First-principles data

[DFT-PBEsol] NbO (niobium(II) oxide) (space group Pm-3m), +2% biaxial strain in the (110) plane: volume = 12.6 Å³ per atom [measured: unstrained NbO (Pm-3m): volume 12.44 Å³/atom (diffraction)]
[DFT-HSE06] CoZn (space group Pm-3m) (remark: doubtful): net magnetic moment = 0.92 μB per atom
[DFT-r2SCAN] Au2In2B (space group Immm), on the lattice of Ir2In2B: mean distance to the nearest neighbour = 2.447 Å, mean distance from the Au site to its 2 nearest neighbours = 2.193 Å
[DFT-HSE06] Ca2AuCuP2 (space group P-6m2) (remark: doubtful): calculated band gap = 0.22 eV
[r²SCAN+D3(BJ)] MgTe (magnesium telluride) (space group R-3m) (remark: without LO-TO splitting): highest zone-center phonon frequency = 261 cm⁻¹
[vdW-DF2] Sr2CaZr3N6 (space group C2/m) (remark: doubtful): mean electron effective mass = 0.30 electron masses
[PET-MAD-S 1.6 (machine-learned potential)] CaAu2InS4 (space group I-42m): lowest optical phonon at the zone centre (negative if imaginary) = -50.13 cm⁻¹
[DFT-PBEsol] La2CoSn (space group R3m), +1.6% biaxial strain in the (11-20) plane: volume = 24.3 Å³ per atom
[DFT-r2SCAN] SrLaAuSTe2 (space group Cmcm): volume = 29.4 Å³ per atom
[PET-OMAD-S (machine-learned potential)] LaPdP (space group P-6m2) (remark: without LO-TO splitting): highest zone-center phonon frequency = 277 cm⁻¹
[DFT (LDA)] Sr4SbPBr2 (space group I-4m2): bulk modulus = 34 GPa
[DFT-HSE06] Ta2CrFe (space group Fm-3m), +3% biaxial strain in the (001) plane: lowest optical phonon at the zone centre (negative if imaginary) = 148.6 cm⁻¹